{"compound": "TiAl4", "space_group": "C2/m", "method": "DFT (PBE)", "atomic volume [Å3/atom]": 16.2}
{"compound": "rhombohedral Sr2NI", "space_group": "R-3m", "system": "O-on-N substitution (ON), 1 in 7", "method": "DFT (PBEsol)", "calculated maximum bandgap in the neighbourhood of the Fermi energy [eV]": 1.742, "calculated E_LUMO − E_HOMO [eV]": 0.000}
{"compound": "cubic Ti (110) surface", "space_group": "Fm-3m", "system": "18.6 Å film", "method": "DFT (r2SCAN)", "work function [eV]": 3.28, "measured": "Ti (P63/mmc): work function = 4.33 eV (clean surface in vacuum)"}
{"compound": "ZnCdIn4O8", "space_group": "F-43m", "system": "neutral Cd interstitial, 28-atom cell, from the pure elements", "method": "DFT (PBEsol)", "remark": "doubtful", "defect formation enthalpy ΔH_f [eV]": 2.95}
{"compound": "triclinic Y4TiNi3O12", "space_group": "P-1", "method": "DFT (PBE)", "enthalpy of formation [eV per atom]": -2.52}
{"compound": "rhombohedral NaLiNb2O6", "space_group": "R3", "method": "LAK", "calculated E_gap [eV]": 4.61}
{"compound": "cubic SrH2 (110) surface", "space_group": "Fm-3m", "system": "8.3 Å film", "method": "DFT (r2SCAN)", "calculated lowest direct band-gap energy E_dir [eV]": 2.067}
{"compound": "In3Se2S", "system": "sheet", "method": "DFT (PBE)", "unit-cell edge length a [Å]": 4.031, "cell length b [Å]": 20.92, "mean nearest-neighbour distance [Å]": 2.627, "geometric thickness (center to center of the outermost atoms) [Å]": 5.452, "average distance d_avg from Se to the 3 nearest atoms [Å]": 2.672}
{"compound": "Cu3AgBr4", "space_group": "P-43m", "method": "PET-MAD-S 1.6+D3(BJ) (machine-learned potential)", "atomic volume [Å3/atom]": 23.8}
{"compound": "B4 MgO", "method": "DFT (r2SCAN)", "atomic volume [Å3/atom]": 11.8, "measured": "MgO (Fm-3m): volume = 9.35 Å³/atom (300 K, diffraction)"}
{"compound": "PbCO3", "system": "(010) film, about 8 Å thick, with S for the outermost O", "method": "HSE06@PBE", "electron affinity (EA) [eV]": 3.00}
{"compound": "orthorhombic LuAgSe2 (001) surface", "space_group": "P2_12_12_1", "system": "13.4 Å film", "method": "DFT (r2SCAN)", "specific surface energy [J m-2]": 0.52}
{"compound": "rhombohedral Sc2F3Br3", "space_group": "R3", "system": "sheet, 1 layer", "method": "PBE0+D3(BJ)", "remark": "doubtful", "ionisation energy [eV]": 7.25}
{"compound": "rhombohedral K3Au3Sb2", "space_group": "R-3m", "method": "DFT (PBEsol)", "remark": "doubtful: it includes the strain energy of another functional's geometry", "enthalpy of formation [eV per atom]": -0.40}
{"compound": "rhombohedral PbHgTe2", "space_group": "R3m", "system": "sheet, 2 layers", "method": "r2SCAN+D3(BJ)", "cleaving energy [J m-2]": 0.28}
{"compound": "PdTaNbS6", "space_group": "Cm", "method": "PBE+D3(BJ)", "density of states N(E) averaged over approximately E_F ± 0.2 eV [states/eV per atom]": 0.154}